DFT results

Compound & Space group & Case & expt. & Functional & Remark & Theoretical minimum vertical band gap [eV] \\
\hline
Zn5MgO6(100) surface & C2/m & 19.1 Å film & - & GGA-PBEsol & - & 1.056 \\
alpha-HGaO2(010) surface & - & 7.4 Å film & HGaO2 (Pnma): band gap 5.27 eV (film) & HSE & - & 4.367 \\
Cs2SiH6 & P-3m1 & - & - & EV93 & - & 3.240 \\
rhombohedral KO3I(11-20) surface & - & 12.3 Å film & bulk KO3I (P1): optical gap 4.02 eV (single crystal, 298 K, optical absorption edge) & GGA-PBEsol & - & 2.750 \\
In2CdGeAs4(100) surface & I-42m & 6.0 Å film & - & GGA-PBEsol & - & 0.562 \\
Rb2AgNbS4 & - & (010) film, about 14 Å thick, with O for the outermost S & - & HSE & - & 3.098 \\
Be2RaP2(100) surface & I4/mmm & 5.6 Å film & - & HSE & - & 0.675 \\
TiInTlF6(010) surface & Cm & 6.0 Å film & - & HISS & - & 3.955 \\
BaMgF4 & Cmc21 & (010) surface, 21.9 Å film & bulk BaMgF4 (Cmc21): optical gap 9.5 eV (absorption onset from transmission and excitation spectra) & HSE12 & - & 9.144 \\
VCs3O2S2(100) surface & Imm2 & 9.8 Å film & - & r²SCAN & - & 2.194 \\
OsBa2H6(111) surface & Fm-3m & 13.8 Å film & - & rVV10 & - & 1.441 \\
SnSiGe2 & P-3m1 & (10-10) surface, 14.3 Å film, hydrogen-capped & - & GGA-PBEsol & doubtful: the gap is so narrow that the bands may be crossed or inverted & 0.140 \\